According to PET-OMat-S (machine-learned potential), cubic SrB<sub>6</sub> (strontium hexaboride) (space group Pm-3m) has a G<sub>Hill</sub> of 114.8 GPa, a VRH Young's modulus of 274.1 GPa, an elastic stiffness coefficient c<sub>11</sub> of 420.1 GPa, an elastic stiffness coefficient c<sub>12</sub> of 13.68 GPa, an elastic stiffness coefficient c<sub>44</sub> of 76.81 GPa and a ν<sub>VRH</sub> of 0.194.

At the MACE-MPA-0 (machine-learned potential) level, tetragonal Cs<sub>2</sub>IrBr<sub>5</sub> (space group P4/mmm) shows a G<sub>Hill</sub> of 5.11 GPa, a VRH Young's modulus of 12.72 GPa, an elastic stiffness coefficient c<sub>11</sub> of 14.62 GPa, an elastic stiffness coefficient c<sub>12</sub> of 1.98 GPa, an elastic stiffness coefficient c<sub>13</sub> of 3.83 GPa and an elastic stiffness coefficient c<sub>33</sub> of 32.04 GPa.

According to PBEsol, tetragonal YSc<sub>4</sub>N<sub>5</sub> (space group I4/m) has a G<sub>Hill</sub> of 152.1 GPa, a VRH Young's modulus of 364.1 GPa, an elastic stiffness coefficient c<sub>11</sub> of 404.9 GPa, an elastic stiffness coefficient c<sub>12</sub> of 99.56 GPa, an elastic stiffness coefficient c<sub>13</sub> of 99.15 GPa and an elastic stiffness coefficient c<sub>33</sub> of 395.6 GPa.

According to MACE-MPA-0 (machine-learned potential), orthorhombic Ni<sub>5</sub>CoPd<sub>3</sub>Pt (space group Pmm2) has a G<sub>Hill</sub> of 79.08 GPa, a VRH Young's modulus of 208.5 GPa, a ν<sub>VRH</sub> of 0.318, a speed of sound (longitudinal, polycrystalline) of 5.149 km/s, an isotropic aggregate V<sub>S</sub> of 2.658 km/s and a Debye temperature derived from elastic moduli of 378.2 K.

At the MACE-MPA-0 (machine-learned potential) level, monoclinic Ru<sub>2</sub>Nb<sub>2</sub>C<sub>3</sub> (space group C2/m) shows a G<sub>Hill</sub> of 104.3 GPa, a VRH Young's modulus of 269.2 GPa, a ν<sub>VRH</sub> of 0.291, a speed of sound (longitudinal, polycrystalline) of 6.442 km/s, an isotropic aggregate V<sub>S</sub> of 3.499 km/s and a Debye temperature derived from elastic moduli of 510.4 K.

At the PET-OMat-S (machine-learned potential) level, Pb4CdSe3Te2 (space group R-3m) shows a G<sub>Hill</sub> of 14.01 GPa, a VRH Young's modulus of 38.06 GPa, an elastic stiffness coefficient c<sub>11</sub> of 57.83 GPa, an elastic stiffness coefficient c<sub>12</sub> of 39.13 GPa, an elastic stiffness coefficient c<sub>13</sub> of 36.00 GPa and an elastic stiffness coefficient c<sub>33</sub> of 65.33 GPa.

According to PBEsol, monoclinic LiGaSTe (space group Cc) has a G<sub>Hill</sub> of 16.39 GPa, a VRH Young's modulus of 42.79 GPa, a ν<sub>VRH</sub> of 0.306, a speed of sound (longitudinal, polycrystalline) of 3.795 km/s and an isotropic aggregate V<sub>S</sub> of 2.008 km/s.

At the MACE-MPA-0 (machine-learned potential) level, monoclinic Pd<sub>2</sub>Cu<sub>3</sub>In<sub>2</sub> (space group C2/m) (lattice fixed to that of Pd<sub>2</sub>Au<sub>3</sub>In<sub>2</sub>) shows a G<sub>Hill</sub> of 10.74 GPa, a VRH Young's modulus of 29.07 GPa, a ν<sub>VRH</sub> of 0.353, a speed of sound (longitudinal, polycrystalline) of 2.392 km/s, an isotropic aggregate V<sub>S</sub> of 1.141 km/s and a Debye temperature derived from elastic moduli of 145.2 K.

According to PET-OMat-S+D3(BJ) (machine-learned potential), triclinic Al<sub>2</sub>InGaSe<sub>2</sub>S<sub>2</sub> (space group P1) (remark: doubtful: it relaxed to a cell whose proportions differ from the given one's by over 8%) has a G<sub>Hill</sub> of 14.02 GPa, a VRH Young's modulus of 34.75 GPa, a maximum zone-centre phonon frequency ω<sub>max</sub> of the modelled cell of 420.0 cm^-1, an energy relative to the Cm ordering with 0% unlike pairs of -4.388 meV per atom and a ν<sub>VRH</sub> of 0.239.

According to PET-OMat-S (machine-learned potential), monoclinic La<sub>4</sub>CoPdSn<sub>8</sub> (space group Cm) has a G<sub>Hill</sub> of 31.49 GPa, a VRH Young's modulus of 80.67 GPa, a ν<sub>VRH</sub> of 0.281, a speed of sound (longitudinal, polycrystalline) of 3.745 km/s, an isotropic aggregate V<sub>S</sub> of 2.068 km/s and a Debye temperature derived from elastic moduli of 228.9 K.

According to MACE-MPA-0 (machine-learned potential), rhombohedral MnNiF<sub>6</sub> (space group R-3) has a G<sub>Hill</sub> of 42.24 GPa, a VRH Young's modulus of 89.11 GPa, an elastic stiffness coefficient c<sub>11</sub> of 78.05 GPa, an elastic stiffness coefficient c<sub>12</sub> of -17.16 GPa, an elastic stiffness coefficient c<sub>13</sub> of 25.46 GPa and an elastic stiffness coefficient c<sub>33</sub> of 105.3 GPa.

According to EAM (force field), monoclinic Cu<sub>8</sub>AgAu (space group P2/m) has a G<sub>Hill</sub> of 23.19 GPa, a VRH Young's modulus of 65.46 GPa, a ν<sub>VRH</sub> of 0.411, a speed of sound (longitudinal, polycrystalline) of 3.875 km/s, an isotropic aggregate V<sub>S</sub> of 1.506 km/s and a Debye temperature derived from elastic moduli of 215.1 K.

At the PBEsol level, rhombohedral NiLa2MnO6 (space group R-3) shows a G<sub>Hill</sub> of 61.10 GPa, a VRH Young's modulus of 165.2 GPa, an elastic stiffness coefficient c<sub>11</sub> of 263.3 GPa, an elastic stiffness coefficient c<sub>12</sub> of 161.3 GPa, an elastic stiffness coefficient c<sub>13</sub> of 131.1 GPa and an elastic stiffness coefficient c<sub>33</sub> of 297.9 GPa.

At the SevenNet-0 (machine-learned potential) level, orthorhombic MnNi<sub>5</sub>Zn<sub>6</sub> (space group Immm) shows a G<sub>Hill</sub> of 28.69 GPa, a VRH Young's modulus of 80.33 GPa, a ν<sub>VRH</sub> of 0.400, a speed of sound (longitudinal, polycrystalline) of 4.553 km/s, an isotropic aggregate V<sub>S</sub> of 1.859 km/s and a Debye temperature derived from elastic moduli of 271.1 K.

At the MACE-MPA-0 (machine-learned potential) level, cubic BaInO<sub>3</sub> (space group Pm-3m) shows a G<sub>Hill</sub> of 43.28 GPa, a VRH Young's modulus of 114.1 GPa, an elastic stiffness coefficient c<sub>11</sub> of 197.6 GPa, an elastic stiffness coefficient c<sub>12</sub> of 57.72 GPa, an elastic stiffness coefficient c<sub>44</sub> of 31.07 GPa and a ν<sub>VRH</sub> of 0.318.

According to rev-vdW-DF2, hexagonal CdSe (cadmium selenide) (space group P6<sub>3</sub>/mmc) has a G<sub>Hill</sub> of 12.89 GPa, a VRH Young's modulus of 35.61 GPa and a ν<sub>VRH</sub> of 0.381. Experimentally, CdSe (P63mc) has a shear modulus of 15.29 GPa (polycrystal, 295 K, from pulse-echo speeds of sound), a Young's modulus of 50 GPa and a Poisson's ratio of 0.37.

According to SevenNet-0+D3(BJ) (machine-learned potential), triclinic PdS<sub>2</sub>Br<sub>6</sub> (space group P-1) has a G<sub>Hill</sub> of 4.41 GPa, a VRH Young's modulus of 11.72 GPa and a ν<sub>VRH</sub> of 0.329.

According to PET-MAD-S 1.6 (machine-learned potential), hexagonal MgSnB<sub>4</sub> (space group P6/mmm) has a G<sub>Hill</sub> of 103.0 GPa, a VRH Young's modulus of 248.4 GPa, an elastic stiffness coefficient c<sub>11</sub> of 414.5 GPa, an elastic stiffness coefficient c<sub>12</sub> of 69.23 GPa, an elastic stiffness coefficient c<sub>13</sub> of 51.20 GPa and an elastic stiffness coefficient c<sub>33</sub> of 185.9 GPa.

According to PET-OMat-S (machine-learned potential), tetragonal FeRu<sub>5</sub>Si<sub>4</sub> (space group P4/mmm) (remark: not the ground state) has a G<sub>Hill</sub> of 105.3 GPa, a VRH Young's modulus of 274.6 GPa, an elastic stiffness coefficient c<sub>11</sub> of 430.7 GPa, an elastic stiffness coefficient c<sub>12</sub> of 129.8 GPa, an elastic stiffness coefficient c<sub>13</sub> of 144.2 GPa and an elastic stiffness coefficient c<sub>33</sub> of 400.5 GPa.

At the PET-OMat-S (machine-learned potential) level, orthorhombic HgCdSeTe (space group Fmm2) shows a G<sub>Hill</sub> of 13.88 GPa, a VRH Young's modulus of 37.05 GPa, a maximum zone-centre phonon frequency ω<sub>max</sub> of the modelled cell of 164.2 cm^-1, a relative energy E<sub>rel</sub> (reference: P-4m2 ordering) of -0.396 meV per atom, a ν<sub>VRH</sub> of 0.335 and a speed of sound (longitudinal, polycrystalline) of 2.942 km/s.

At the EAM (force field) level, orthorhombic TiMo (space group Pmmn) shows a G<sub>Hill</sub> of 70.29 GPa, a VRH Young's modulus of 184.8 GPa, a ν<sub>VRH</sub> of 0.314, a speed of sound (longitudinal, polycrystalline) of 5.990 km/s, an isotropic aggregate V<sub>S</sub> of 3.118 km/s and a Debye temperature derived from elastic moduli of 407.9 K.

At the PET-MAD-S 1.6 (machine-learned potential) level, Nb4N3 (space group Cmmm) shows a G<sub>Hill</sub> of 112.5 GPa, a VRH Young's modulus of 295.1 GPa, a ν<sub>VRH</sub> of 0.311, a speed of sound (longitudinal, polycrystalline) of 7.072 km/s, an isotropic aggregate V<sub>S</sub> of 3.702 km/s and a Debye temperature derived from elastic moduli of 539.3 K.

According to r²SCAN, LaFe2Ga (space group P63/mmc) has a G<sub>Hill</sub> of 37.95 GPa, a VRH Young's modulus of 97.33 GPa, an elastic stiffness coefficient c<sub>11</sub> of 168.9 GPa, an elastic stiffness coefficient c<sub>12</sub> of 56.55 GPa, an elastic stiffness coefficient c<sub>13</sub> of 39.91 GPa and an elastic stiffness coefficient c<sub>33</sub> of 93.50 GPa.

According to PET-OMAD-S (machine-learned potential), rhombohedral V<sub>5</sub>C<sub>3</sub>P<sub>2</sub> (space group R-3m) has a G<sub>Hill</sub> of 135.8 GPa, a VRH Young's modulus of 340.8 GPa, an elastic stiffness coefficient c<sub>11</sub> of 375.0 GPa, an elastic stiffness coefficient c<sub>12</sub> of 116.7 GPa, an elastic stiffness coefficient c<sub>13</sub> of 192.2 GPa and an elastic stiffness coefficient c<sub>33</sub> of 341.1 GPa.